Calculated properties

1. ordered Hf0.5Zr0.5Si0.5Ge0.5O4 (space group Cm, #8): PBE hole eff. mass (directional harmonic avg.) 4.603 m_e
2. ordered LiTa0.5Nb0.5O3 (space group C2, #5): PBEsol formation energy -2.68 eV/atom
3. SrAgAs (space group P63/mmc), +1.2% uniaxial strain along [1-100]: LDA cell volume per atom 23.3 Å³/atom [measured: unstrained SrAgAs (P63/mmc): volume 24.55 Å³/atom (diffraction)]
4. ordered Sn1.5GeSi0.5N4 (space group Pm, #6), biaxial ε∥ = -1%, (001) plane: PBEsol cell volume per atom 13.9 Å³/atom
5. Tl4CuCrF8 (space group P4/mmm): PBE+U highest spin moment of any atom 3.310 μ_B
6. RuNiCuAl3 (space group Amm2): r2SCAN density of states N(E) averaged over approximately EF ± 0.2 eV 0.391 states/eV per atom
7. rutile ruthenia: LDA density of states N(E) averaged over approximately EF ± 0.2 eV 0.564 states/eV per atom
8. SnAl3 (space group Cmmm, #65): WC formation energy 0.16 eV/atom
9. Pb3ZrNb2O9 (space group P4/mmm): r2SCAN cell volume per atom 13.7 Å³/atom
10. ordered Ba0.5Sr0.5PtO3 (space group P-6m2, #187), under an applied pressure of 5 GPa: HSE03 computed Eg 3.08 eV
11. TaNbW2Te8 (space group P-6m2): rev-vdW-DF2 density of states N(E) averaged over approximately EF ± 0.4 eV 0.453 states/eV per atom
12. ordered Sc0.5In0.5N (space group P-3m1, #164): PBEsol cell volume per atom 11.8 Å³/atom
13. VSe (space group P63/mmc): PBE (remark: not the ground state) total magnetic moment per atom 1.12 Bohr magnetons per atom
14. Mn3Fe4Ni (space group C2/m, #12): RPBE (remark: doubtful) computed Eg 0.00 eV
15. ordered Ge0.25Si0.75O2 (space group Immm, #71): SevenNet-l3i5 (machine-learned potential) cell volume per atom 8.4 Å³/atom
16. molybdenum (Mo) (space group Im-3m, #229): r2SCAN cell volume per atom 15.7 Å³/atom [measured: volume 15.57 Å³/atom (diffraction)]